Computed values

Q: What does DFT (PBEsol) give for the Ni-Ag-Cu-Sn compound Ni<sub>4</sub>AgCuSn<sub>2</sub> [Pm]?
A: The cell parameter a is 5.328 angstrom, the unit-cell edge length b is 4.302 angstrom, the length of lattice vector c is 5.373 angstrom, the mass per unit volume is 9.868 g cm⁻³, the avg. NN distance r<sub>NN</sub> is 2.568 angstrom and the cell angle beta (conventional cell) is 118.4 degrees.

Task: estimate the DFT (PBEsol) result for Ca<sub>3</sub>H<sub>2</sub>I<sub>4</sub> [I4/mmm] (at 6 GPa).
Answer: average volume per atom 29.5 Å³/atom

Task: estimate the MACE-MPA-0 (machine-learned potential) result for Zr2Si3C5 [R3m].
Answer: average volume per atom 12.9 Å³/atom

Q: What does DFT (PBEsol) give for rock-salt LuBi?
A: The mass per unit volume is 11.05 g cm⁻³, the avg. NN distance r<sub>NN</sub> is 3.067 angstrom, the cell parameter a is 6.134 angstrom and the mean bond length between the Lu site and its 6 nearest neighbours is 3.067 angstrom.
Measurements on it find a = 6.14 Å (polycrystal, X-ray diffraction).

Q: What does HSE06 hybrid DFT give for a sheet of Ba3SnO4?
A: The theoretical direct band gap is 2.321 eV.

Task: estimate the PET-OMAD-S (machine-learned potential) result for the W-Ag compound W<sub>2</sub>Ag [Fmmm].
Answer: average volume per atom 16.0 Å³/atom

Task: estimate the DFT (PBEsol) result for Zr<sub>3</sub>GeO<sub>8</sub> [Cmmm].
Answer: theoretical energy band gap 2.31 eV

Q: What does r²SCAN+rVV10 give for InCrO<sub>3</sub> (indium chromium oxide) [Pna2<sub>1</sub>] (+2.4% isotropic strain within the (100) plane)?
A: The largest local magnetic moment (spin contribution) is 2.895 μ_B.
In the lab, unstrained InCrO3 (Pnma) shows an ordered moment of 2.5 μB (for Cr, 1.5 K, neutron powder diffraction).

Task: estimate the PET-OMat-S (machine-learned potential) result for Li4GaH4 [I4/m].
Answer: lowest optical phonon frequency at Γ (imaginary shown as negative) 162.7 cm^-1

Task: estimate the DFT (PBE) result for wurtzite ZnTe (ε_[0001] = -3%, uniaxial).
Answer: strain energy per atom 6.849 meV per atom and applied uniaxial stress (σ > 0 for tension) -2.477 GPa

Q: What does PET-MAD-S 1.6 (machine-learned potential) give for CuGaW<sub>2</sub>O<sub>8</sub> (copper gallium tungsten oxide) [P2] (ε_[001] = -3.6%, uniaxial)?
A: The strain energy per atom is 9.143 meV per atom and the applied uniaxial stress (σ > 0 for tension) is -7.475 GPa.

Task: estimate the MS2 result for Sn<sub>3</sub>Pb<sub>3</sub>C<sub>4</sub>Ge<sub>2</sub> [P3m1] (remark: doubtful: the average over energy may be far from the value at the Fermi level itself, and can even change the other way).
Answer: electronic density of states near the Fermi level (within about 0.4 eV) 0.205 states/eV per atom

Q: What does HSE06 hybrid DFT give for Cd<sub>3</sub>S<sub>2</sub>Se [P3m1]?
A: The theoretical direct band gap is 1.705 eV.

Task: estimate the DFT (PBE) result for Ga<sub>2</sub>PBr [P4/mmm].
Answer: electronic density of states near the Fermi level (within about 0.2 eV) 0.326 states/eV per atom and average v<sub>F</sub> 7.689 10⁵ m/s

Task: estimate the DFT (PBE) result for ZrSi<sub>3</sub>C<sub>2</sub>Ge<sub>2</sub> [R3m] (at 12 GPa).
Answer: electronic density of states near the Fermi level (within about 0.2 eV) 0.334 states/eV per atom

Task: estimate the DFT (PBE) result for Ti<sub>2</sub>HfO<sub>5</sub> (titanium hafnium oxide) [Cm] (remark: doubtful: it includes the strain energy of another functional's geometry).
Answer: E<sub>form</sub> -3.05 eV atom⁻¹

Task: estimate the PBE0 result for Ag<sub>2</sub>HfMoF<sub>12</sub> (silver hafnium molybdenum fluoride) [Cmmm] (ε_[010] = +1%, uniaxial) (remark: doubtful: the step to a band edge, which was taken from another method's bands, may not hold here).
Answer: theoretical direct band gap 1.480 eV

Q: What does DFT (PBEsol) give for Ga<sub>2</sub>PAs [P3m1]?
A: The average volume per atom is 21.3 Å³/atom.

Q: What does HSE06 hybrid DFT give for cubic GeTe [Fm-3m]?
A: The theoretical direct band gap is 0.322 eV.

Task: estimate the DFT-LDA result for cubic LaAlO<sub>3</sub>.
Answer: lowest optical phonon frequency at Γ (imaginary shown as negative) 163.7 cm^-1

Task: estimate the DFT (PBEsol) result for InCuO (indium copper oxide) [Cmme] (remark: doubtful).
Answer: unit-cell edge length b 8.509 angstrom and length of lattice vector c 4.036 angstrom

Task: estimate the HSE06 hybrid DFT result for a 2D slab of WMoTe<sub>4</sub> (tungsten molybdenum telluride).
Answer: theoretical direct band gap 1.516 eV

Q: What does DFT (PBE) give for In<sub>6</sub>AlAs<sub>4</sub>Sb<sub>3</sub> [R3m] (ε<sub>biax</sub> = +2% in the (0001) plane, all other strains zero)?
A: The strain energy per atom is 8.080 meV per atom and the mean in-plane stress (negative in compression) is 1.957 GPa.

Task: estimate the GW (G₀W₀@PBE) result for WZ GaAs.
Answer: theoretical direct band gap 0.838 eV
Measurements on GaAs (sphalerite, F-43m) find a band gap of 1.42 eV (298 K).

Task: estimate the GFN1-xTB (tight binding) result for famatinite-type Ga<sub>3</sub>AlAs<sub>4</sub> (ε_[100] = +3%, uniaxial) (remark: without LO-TO splitting).
Answer: highest-frequency Γ mode without LO–TO splitting 313 cm^-1

Q: What does PET-OMat-S (machine-learned potential) give for the Li-Mg-Pt-Ni compound Li<sub>2</sub>Mg<sub>4</sub>PtNi [R-3m]?
A: The elastic modulus C<sub>44</sub> is 27.40 GPa.

Task: estimate the r2SCAN meta-GGA result for RuCo<sub>2</sub>Si<sub>6</sub> (ruthenium cobalt silicide) [Immm].
Answer: E<sub>form</sub> -0.35 eV atom⁻¹

Q: What does r²SCAN+D3(BJ) give for VSnS<sub>2</sub>Se<sub>2</sub> [P3m1] (+1.6% isotropic strain within the (0001) plane)?
A: The cell parameter a is 3.632 angstrom, the length of lattice vector c is 11.73 angstrom, the mass per unit volume is 4.855 g cm⁻³, the avg. NN distance r<sub>NN</sub> is 2.531 angstrom, the min. V–1NN distance is 2.405 angstrom and the distance from vanadium to the furthest atom in its first coordination sphere is 2.588 angstrom.

Q: What does SevenNet-l3i5 (machine-learned potential) give for PtPdGe<sub>2</sub> (platinum palladium germanide) [Pmc2<sub>1</sub>] (remark: without LO-TO splitting)?
A: The highest-frequency Γ mode without LO–TO splitting is 211 cm^-1.

Q: What does rev-vdW-DF2 give for NbWSe2Te2 [P3m1] (+1.5% biaxial strain in the (0001) plane)?
A: The average volume per atom is 24.2 Å³/atom.

Q: What does DFT (PBE) give for Na2TeO3 [Pma2] (+0.75% uniaxial strain along [100])?
A: The directionally averaged hole effective mass (harmonic mean) is 1.786 m_0.

Task: estimate the DFT-LDA result for Cd<sub>4</sub>Hg<sub>2</sub>SSe<sub>5</sub> [P3m1] (ε_[0001] = +1%, uniaxial).
Answer: average volume per atom 26.9 Å³/atom